Calculated properties

1. anatase-type SnO2 (#141), (100)-plane biaxial strain: -4.5%, cell clamped out of plane: DFT-PBE (remark: doubtful) hole effective mass (harmonic mean over directions) 2.461 mₑ
2. LiOH (#129): PBE+D3(BJ) (remark: without LO-TO splitting) highest phonon wavenumber at q = 0 (without LO–TO splitting) 3781 cm^-1 [measured: highest zone-centre phonon 3678 cm⁻¹ (powder, infrared absorption)]
3. RuRhAl2 (#123), under an applied pressure of 12 GPa: DFT (LDA) theoretical band gap 0.00 eV
4. LiRuY2 (#225): PBEsol+SOC electronic density of states near the Fermi level (within about 0.2 eV) 0.634 states/eV per atom, Fermi velocity averaged over the Fermi surface 4.494 10⁵ m/s